DFT results

Task: estimate the AFQMC on cohesion (with the RPA's size correction) result for rhombohedral Li3CaCuTe3 [R3m].
Answer: cohesive energy by AFQMC 3.28 eV per atom and share of the cohesive energy that comes from correlation 35 %

Task: estimate the r²SCAN+rVV10 result for rhombohedral Y2ZnAs2Se [R-3m].
Answer: volume 24.3 Å³/atom

Q: What does r²SCAN+DMFT at 600 K with a fixed double counting give for monoclinic Ni2Pd7Sb [C2/m] (double counting: fixed, bands: r2scan, kelvin: 600)?
A: The magnetic ions' share of the states at the poorer edge of the gap by DMFT, taken as 0 if there is no gap or a wide band sets it is 0.00 %.

Q: What does r²SCAN+U give for the (10-17) surface of Ni2FeRuO6 [R3]?
A: The surface energy is 1.28 J/m2.

Task: estimate the r²SCAN result for hexagonal BaFe2Al9 [P6/mmm].
Answer: bulk modulus 79 GPa
In the lab, BaFe2Al9 (P6/mmm) shows a bulk modulus of 75 GPa (295 K, synchrotron powder XRD to 7 GPa).

Q: What does r²SCAN give for WGa [P4/nmm]?
A: The formation energy is 0.09 eV/atom.

Task: estimate the G0W0 with the Bethe-Salpeter equation (from r²SCAN) result for LiSi3BO8 [P1] (remark: estimated for the indirect exciton, with the direct one at 8.46 eV).
Answer: calculated optical gap by G0W0 and the Bethe-Salpeter equation 8.35 eV

Task: estimate the r²SCAN result for rhombohedral magnesium dodecahydrododecaborate [R-3].
Answer: density 1.16 g/cm³ and cohesive energy 4.43 eV/atom

Q: What does r²SCAN give for tetragonal Cd2BeO3 [P-421m]?
A: The volume is 11.2 Å³/atom.

Q: What does r²SCAN give for δ3-molybdenum mononitride?
A: The volume is 10.0 Å³/atom.
Measurements on it find a volume of 10.01 Å³/atom (diffraction).

Q: What does r²SCAN give for tetragonal Mg4SnB2 [I4/mmm]?
A: The formation energy is 0.18 eV/atom.

Q: What does r²SCAN+rVV10 give for monoclinic Co2Au2Se5 [Pm]?
A: The volume is 18.7 Å³/atom.